Simulation summary

In2H2ClF3 (Fmmm)
functional: DFT-PBE
formation enthalpy: -1.28 eV atom⁻¹

BiScSeTe2, neutral Te vacancy (next to 1 Bi and 2 Sc) in a sheet, 20-atom cell, from the pure elements
functional: revTPSS
remark: doubtful: it includes the strain energy of another functional's geometry
defect formation enthalpy ΔHf: 2.15 eV

Pb5S3SeTe(11-20) (R3m), 8.6 Å thick
functional: DFT-PBEsol
calculated VBM–CBM gap: 1.14 eV

Ti3Cr2N5 (C2/m), (100) surface, 17.0 Å film
functional: DFT-PBEsol
mean nearest-neighbor separation: 1.973 angstrom
z_max − z_min of the slab's atomic positions: 15.93 angstrom
minimum nearest-neighbour distance: 1.768 angstrom

W3MoS5TeSe2 (Pm)
functional: rev-vdW-DF2
formation enthalpy: -0.77 eV atom⁻¹

In2GaAs2Sb (Cm)
functional: PET-OMat-S+D3(BJ) (machine-learned potential)
lowest zone-center optical phonon frequency (negative if imaginary): 41.98 cm^-1

ZrCuSiAs (P4/nmm)
functional: WC
density of states N(E) averaged over approximately EF ± 0.4 eV: 0.208 states/eV per atom

YSc5N6 (C2/m)
functional: DFT-PBE
mean atomic volume: 12.0 Å^3/atom

GaAlAsP (I212121)
functional: GFN1-xTB (tight binding)
mean atomic volume: 22.2 Å^3/atom

Pb3ZrHf2O9 (Cm)
functional: MACE-MPA-0 (machine-learned potential)
mean atomic volume: 14.9 Å^3/atom

GaAlO3 (R3c)
functional: r2SCAN+rVV10
calculated maximum gap around the Fermi energy: 4.641 eV
calculated E_LUMO − E_HOMO: 4.641 eV
lab value: GaAlO3 (alloy, R-3c): band gap = 6.45 eV (film, XPS energy-loss onset)

CGe2Si5 (R3m), As substituting for Ge (site 2 of 2), 1 in 8
functional: DFT-PBE
substitution energy: 0.04 eV

LiCd (Fd-3m), Ga substitutional on Li, on 1 of 16 sublattice sites
functional: DFT (LDA)
density of states N(E) averaged over approximately EF ± 0.4 eV: 0.301 states/eV per atom

B1 vanadium carbide
functional: DFT-PBE
density of states N(E) averaged over approximately EF ± 0.2 eV: 0.571 states/eV per atom
Fermi-surface average of vF: 4.613 10⁵ m/s

NiAl2(11-20) (P-3m1), 5.6 Å thick
functional: DFT-PBE
work function φ: 4.36 eV

Na3LiV4O12 (C2)
functional: DFT-PBE
formation enthalpy: -2.33 eV atom⁻¹

Sn3C2Ge (P3m1), N substituting for C (site 2 of 2), 25% N
functional: DFT-r2SCAN
density of states N(E) averaged over approximately EF ± 0.4 eV: 0.202 states/eV per atom

MgZnO2(110) (P4/mmm), 4.3 Å thick
functional: DFT-PBE
E_surf: 0.70 J m⁻²

potassium germanium iodide (R3m)
functional: DFT-r2SCAN
electron effective mass m*: 0.38 m₀

CdMn3Se4 (P3m1), with +2.4% equibiaxial strain applied parallel to (0001)
functional: PW91
calculated maximum gap around the Fermi energy: 0.594 eV
calculated E_LUMO − E_HOMO: 0.594 eV

BiSb3SeTe5 (Cm)
functional: PET-OMat-S (machine-learned potential)
mean atomic volume: 35.1 Å^3/atom

ZrMoN2(11-20) (P-6m2), 5.9 Å thick
functional: DFT-PBEsol
work function φ: 3.76 eV

LiCu2Sn (P63/mmc)
functional: DFT-PBE
calculated VBM–CBM gap: 0.00 eV

boron nitride (P-6m2), 2D slab, 2 monolayers
functional: DFT (LDA)
remark: doubtful
conduction band minimum below the vacuum level: 1.86 eV
lab value: BN (cubic, F-43m): electron affinity = -0.3 eV